Computed values

Within rev-vdW-DF2, CGe2Si (space group P3m1, trigonal) is found to have a cell volume per atom of 16.6 Å³/atom. antiperovskite Fe3RhN (space group Pm-3m) (-0.5% biaxial strain in the (001) plane) was studied in MACE-MPA-0 (machine-learned potential), where its cell volume per atom equals 11.4 Å³/atom. Within SevenNet-0 (machine-learned potential), MgZn5Sb4 (space group P-42m) (at 3 GPa) is found to have a cell volume per atom of 25.0 Å³/atom. Experiment gives ZrN (Fm-3m) a volume of 11.99 Å³/atom (diffraction). ZrN (space group P63/mmc) was studied in GGA-PBEsol, where its cell volume per atom equals 11.9 Å³/atom. AuInSeTe (space group P3m1, trigonal) was studied in GGA-PBE, where its cell volume per atom equals 31.7 Å³/atom. As measured, Be (P63/mmc) has a volume of 8.11 Å³/atom (diffraction). Within r²SCAN, Be (space group P6_3/mmc, hexagonal) is found to have a cell volume per atom of 7.9 Å³/atom. As measured, unstrained AlN (P63mc) has a volume of 10.43 Å³/atom (diffraction). 3C-AlN (under biaxial strain of +1.6% in the (001) plane) was studied in GGA-PBE, where its cell volume per atom equals 10.8 Å³/atom. AuCuO2 (space group R-3m, rhombohedral) was studied in GGA-PBE, where its cell volume per atom equals 12.2 Å³/atom. Within GGA-PBE, TaSbO5 (space group Pmc21) is found to have a cell volume per atom of 16.2 Å³/atom. B2FeNa4O6 (space group Pnnm, orthorhombic) was studied in PBE+U, where its cell volume per atom equals 12.6 Å³/atom. As measured, Rb2S (Fm-3m) has a volume of 37.31 Å³/atom (diffraction). Within r²SCAN, antifluorite Rb2S (space group Fm-3m) is found to have a cell volume per atom of 39.1 Å³/atom. Within MACE-MPA-0 (machine-learned potential), HfZrSe4 (space group P-4m2) is found to have a cell volume per atom of 24.2 Å³/atom. O4SiSn (space group F-43m, cubic) was studied in LDA, where its cell volume per atom equals 21.8 Å³/atom. CoSiTi (space group P-62m, hexagonal) (under biaxial strain of -0.5% in the (0001) plane) was studied in r²SCAN, where its cell volume per atom equals 12.6 Å³/atom. Ca3Hg2 (space group P4/mbm, tetragonal) was studied in GGA-PBE, where its cell volume per atom equals 30.9 Å³/atom. Experiment gives NiSi (Pnma) a volume of 12.09 Å³/atom (diffraction). B20 NiSi (space group P2_13, cubic) was studied in r²SCAN, where its cell volume per atom equals 11.1 Å³/atom.